DFT results

Within DFT-r2SCAN, RuFeCoGa (F-43m) is found to have a cell length a of 5.844 angstrom, a ρ of 9.503 g cm⁻³ and a mean NN distance of 2.531 angstrom.

Ti<sub>2</sub>P (Pnma, #62) was studied in DFT-r2SCAN, where its cell length a equals 6.466 angstrom, its b-axis length equals 3.435 angstrom, its c-axis lattice parameter equals 7.958 angstrom, its ρ equals 4.762 g cm⁻³ and its mean NN distance equals 2.487 angstrom. Measurements on Ti2P (phase not stated) find a density of 4.67 g/cm³ (X-ray).

Within DFT-PBEsol, 4BS (Pb<sub>5</sub>SO<sub>8</sub>) (-1% (001) biaxial strain) is found to have a cell length a of 7.271 angstrom, a b-axis length of 11.55 angstrom, a c-axis lattice parameter of 11.66 angstrom, a ρ of 8.111 g cm⁻³, a mean NN distance of 1.979 angstrom and a shortest S–neighbor distance in the first coordination shell of 1.491 angstrom. In the lab, Pb5SO8 (P21/c) shows a = 7.297, b = 11.698, c = 11.498 Å (diffraction, on the paper's own axes). In the lab, unstrained Pb5SO8 (P21/c) shows a density of 8.15 g/cm³.

YSeCl (Pmmn, #59) was studied in r²SCAN+D3(BJ), where its cell length a equals 4.041 angstrom, its b-axis length equals 5.607 angstrom, its c-axis lattice parameter equals 7.551 angstrom, its ρ equals 3.947 g cm⁻³ and its mean NN distance equals 2.714 angstrom.